Calculated properties

In experiments on MgCe2Si2 (P4/mbm), the ordered moment is 1.4 μB (for Ce, at 2 K, by neutron diffraction, on a single crystal). Calculations on tetragonal MgCe2Si2 in P4/mbm, no. 127 with vdW-DF2 yield a largest atomic spin magnetic moment of 0.641 μ_B.

With DFT (r2SCAN), we obtain for the (001) surface of orthorhombic ZrAg4 in Immm, no. 71 (d_slab = 7.3 Å) a vacuum work function of 3.36 eV.

With hybrid DFT (HSE06), we obtain for the (100) surface of orthorhombic RuB (ruthenium monoboride) in Immm, no. 71 (d_slab = 5.8 Å) a vacuum work function of 4.61 eV.

Calculations on the (100) surface of orthorhombic InGa4AsSb4 in Imm2, no. 44 (d_slab = 8.7 Å) with DFT (LDA) yield a VBM depth below vacuum of 4.74 eV.

With LAK, we obtain for α-dititanium trioxide a DOS near E_F (about ±0.4 eV) of 0.520 states/eV per atom.

Calculations on orthorhombic Ti4Mn3Ir in Pmmm, no. 47 with DFT-PBEsol yield a bulk modulus B of 207 GPa.

Calculations on hexagonal BaGa4O7 in P6_3/m, no. 176 with DFT-PBEsol yield a static dielectric constant of 12.0.

With HSE03, we obtain for a neutral O-site vacancy in monoclinic K2CrOF5 in C2/c, no. 15 (36-atom host supercell) (remark: doubtful) a calculated max. energy gap near E_F of 2.084 eV.

Calculations on the (100) surface of tetragonal YRh2Zn2 in P4/mbm, no. 127 (d_slab = 14.4 Å) with rev-vdW-DF2 (remark: doubtful: it includes the strain energy of another functional's geometry) yield a γ_surf of 1.93 J m-2.

Calculations on the (0001) surface of hexagonal Ni3Fe in P6_3/mmc, no. 194 (d_slab = 4.0 Å) with DFT-PBEsol yield a γ_surf of 2.35 J m-2.

With r2SCAN+rVV10, we obtain for a neutral Sb-site vacancy (11-fold site) in orthorhombic Cs2Sb in Pnma, no. 62 (48-site supercell, μ_Cs at the Cs-rich limit) a defect formation energy of 0.31 eV.

Calculations on a neutral Ge-site vacancy (site 4 of 6) in monoclinic Ge11Si in C2, no. 5 (48-site supercell, μ_Si at the Si-rich limit) with SevenNet-l3i5 (machine-learned potential) yield a defect formation energy of 1.57 eV.

With SCAN+rVV10, we obtain for a neutral Se-site vacancy in cubic Pd2AgSe4 in Fd-3m, no. 227 (56-atom host supercell) a DOS near E_F (about ±0.4 eV) of 0.454 states/eV per atom.

With DFT (r2SCAN), we obtain for V3PtS7Te in R3m a DOS near E_F (about ±0.4 eV) of 0.458 states/eV per atom, a spin polarization near E_F of 51.79 % and a largest atomic spin magnetic moment of 1.330 μ_B.

With r2SCAN+SOC, we obtain for trigonal Pd2AuSnSb in P3m1, no. 156 a DOS near E_F (about ±0.4 eV) of 0.378 states/eV per atom.

Calculations on rhombohedral Ba4CaTe5 in R-3m, no. 166 with DFT-PBEsol yield an E_f of -1.75 eV per atom.

With r2SCAN+SOC, we obtain for Si incorporated on the Sb sublattice in cubic ZrRuSb in F-43m, no. 216 (site fraction 1/8) a ΔE_sub of 0.99 eV.

With DFT (r2SCAN), we obtain for Cu substituting for Co in YCo2AlC in Cmcm (1 in 12) an a-axis lattice constant of 3.801 Å, a lattice parameter b of 10.59 Å, a lattice parameter c of 6.795 Å, an average distance from the dopant site to its nearest neighbor of 1.895 Å and a relative change in mean atomic volume of 0.587 %.

Calculations on ScOI in C2/m with vdW-DF3-opt2 yield a calculated E_gap of 1.92 eV.

With DFT-PBEsol, we obtain for the (101) surface of tetragonal CoPt5 in P4/mmm, no. 123 (d_slab = 10.6 Å) a vacuum work function of 5.28 eV.

Calculations on cubic CaPtSi in P2_13, no. 198 with HSE03 yield a DOS near E_F (about ±0.4 eV) of 0.244 states/eV per atom.

With hybrid DFT (HSE06), we obtain for the (11-20) surface of rhombohedral La2FePdO6 in R-3, no. 148 (d_slab = 5.6 Å) (remark: not the ground state) a net magnetization of 0.40 μ_B/atom.

With HISS, we obtain for the (11-20) surface of Ga4BAs4Sb in R3m (3.9 Å film) a calculated E_gap of 2.31 eV.

Calculations on Bi12SnO20 in I23 with DFT (r2SCAN) yield an E_f of -1.32 eV per atom.